DFT results

| Crystal | Space group | System | observed | Functional | Remark | Result |
|---|---|---|---|---|---|---|
| MoSSe | - | sheet, on the lattice of GeSSe | - | PW91 | - | lowest optical phonon at the zone centre (negative if imaginary) 44.01 cm⁻¹ |
| gallium arsenide | - | -1.6% isotropic strain within the (001) plane | unstrained GaAs (cubic, F-43m): band gap 1.4 eV (298 K) | GLLB-SC | - | calculated smallest direct gap 0.667 eV |
| tetragonal ZrOS | P4/nmm | -1% uniaxial strain along [110] | unstrained ZrOS (P213): volume 15.40 Å³/atom (diffraction) | GGA-PBE | - | volume 13.8 Å³/atom |
| Zn2PBr | P-6m2, no. 187 | - | - | rev-vdW-DF2 | - | density of states within about 0.4 eV of the Fermi level 0.307 states/eV per atom |
| Mn2PdZn | P4/mmm, no. 123 | - | - | PET-OMat-S (machine-learned potential) | not the ground state | elastic constant C11 104.3 GPa; elastic constant C12 128.7 GPa; elastic constant C13 101.7 GPa; elastic constant C33 153.7 GPa; elastic constant C44 75.51 GPa |
| SiGe | Pmma, no. 51 | -1% isotropic strain within the (100) plane | Si0.5Ge0.5 (diamond-type random alloy, Fd-3m): highest zone-centre phonon 490 cm⁻¹ (film, 300 K, Raman scattering) | GFN1-xTB (tight binding) | without LO-TO splitting | highest zone-center phonon 440 cm-1 |
| Ga4Al3P3As4 | R3m, no. 160 | - | - | GGA-PBE | - | volume 22.4 Å³/atom |
| HfTi2VO8 | P-4m2, no. 115 | - | - | GGA-PBEsol | - | lattice constant a 3.810 Å; lattice constant c 9.694 Å; density 5.346 g/cm³; mean distance to the nearest neighbour 1.946 Å; shortest distance from V to its first shell of neighbours 1.915 Å; longest distance from V to its first shell of neighbours 1.927 Å |
| Cs3KAg2Sb2 | Pm, no. 6 | - | - | RPBE | - | electron effective mass 0.33 m_e |
| Pt5SSe6Te3 | P3m1 | +1% biaxial strain in the (0001) plane, other dimensions held | - | r2SCAN+D3(BJ) | - | density of states within about 0.4 eV of the Fermi level 0.316 states/eV per atom; energy relative to the unstrained cell 2.973 meV/atom; mean in-plane stress, positive in tension 2.170 GPa |
| Al4N3P | P-6m2, no. 187 | - | - | rev-vdW-DF2 | - | formation energy -0.21 eV/atom |
| Pd2InAs | Pmn21 | - | - | MS2 | - | calculated band gap 0.00 eV |
| V2GeO | Cmmm, no. 65 | at p = 12 GPa | - | GGA-PBEsol | - | density of states within about 0.2 eV of the Fermi level 0.583 states/eV per atom |
| β-silicon nitride | P63/m, no. 176 | P63 starting geometry | Si3N4 (amorphous): band gap 5.0 eV (approximate value) | revPBE | - | calculated band gap 4.37 eV |
| Nb6As5P | C2 | +3% biaxial strain in the (001) plane | - | PET-OMAD-S (machine-learned potential) | - | energy relative to the unstrained cell 30.11 meV/atom; mean in-plane stress, positive in tension 8.986 GPa |
| CoRu | P4/mmm, no. 123 | - | - | LDA (VWN) | - | density of states within about 0.2 eV of the Fermi level 1.456 states/eV per atom; mean Fermi velocity 3.926 10⁵ m/s; largest spin moment on one atom 0.000 μB |
| Cs2Sn4Cl5Br5 | Cm, no. 8 | +2.4% strain along [100], no Poisson relaxation | - | GGA-PBE | - | calculated smallest direct gap 3.086 eV |
| dicobalt boride | I4/mcm, no. 140 | +3% isotropic strain within the (001) plane | unstrained Co2B (I4/mcm): ordered moment 0.764 μB (for Co, saturation magnetization) | LDA (VWN) | - | density of states within about 0.2 eV of the Fermi level 1.251 states/eV per atom; spin polarisation near the Fermi level -47.59 %; largest spin moment on one atom 0.819 μB |
| tetragonal barium titanate | P4mm, no. 99 | fixed PbTiO3 cell | - | GGA-PBEsol | - | mean distance to the nearest neighbour 2.054 Å; mean distance from the Ba site to its 8 nearest neighbours 2.752 Å |
| NbZrCN | P4/mmm | at 12 GPa | - | WC | - | calculated band gap 0.00 eV |
| ScGaN2 | P3m1, no. 156 | - | - | GW (G₀W₀@PBE) | - | calculated band gap 2.92 eV |
| In2Al3N2As3 | R3m, no. 160 | at p = 2 GPa | - | r²SCAN | - | lattice constant a 3.750 Å; lattice constant c 47.17 Å; density 4.885 g/cm³; mean distance to the nearest neighbour 2.198 Å; mean distance from the N site to its 4 nearest neighbours 2.176 Å |
| LuFe2 | Fd-3m, no. 227 | - | - | RPBE | doubtful: it includes the strain energy of another functional's geometry | formation energy -0.08 eV/atom |
| Mg3ZnO4 | Cmmm, no. 65 | - | - | MACE-MPA-0 (machine-learned potential) | - | volume 9.8 Å³/atom |
| Ba2SnTe4 | I4/mmm, no. 139 | - | - | GGA-PBEsol | - | formation energy -0.89 eV/atom |
| AsTaF8 | Cmmm, no. 65 | - | - | PBE+D3(BJ) | - | volume 15.2 Å³/atom |
| calcium oxide | - | 2D form | - | PW91 | - | mean in-plane Young's modulus of the sheet 128.3 N/m |
| Y2GaAlO6 | R3 | - | - | MACE-MPA-0 (machine-learned potential) | - | shear modulus (Hill average) 62.33 GPa; Young's modulus (Hill average) 166.0 GPa; elastic constant C11 272.0 GPa; elastic constant C12 140.8 GPa; elastic constant C13 96.72 GPa; elastic constant C33 269.9 GPa |
| La2ScAlO6 | P4/mcc, no. 124 | - | - | SevenNet-0 (machine-learned potential) | - | highest zone-centre vibration of the computed cell 754.5 cm⁻¹; energy relative to the I4/m order 19.00 meV/atom |
| MgBi | P-6m2, no. 187 | - | - | r²SCAN | doubtful: it relaxed to a cell whose proportions differ from the given one's by over 8% | density of states within about 0.2 eV of the Fermi level 0.609 states/eV per atom; mean Fermi velocity 8.303 10⁵ m/s |
| Ru2GeSi | P21/m, no. 11 | - | - | GGA-PBE | - | density of states within about 0.2 eV of the Fermi level 0.736 states/eV per atom |
| RbSr2AsBr2 | P-6m2 | - | - | r²SCAN | - | formation energy -1.85 eV/atom |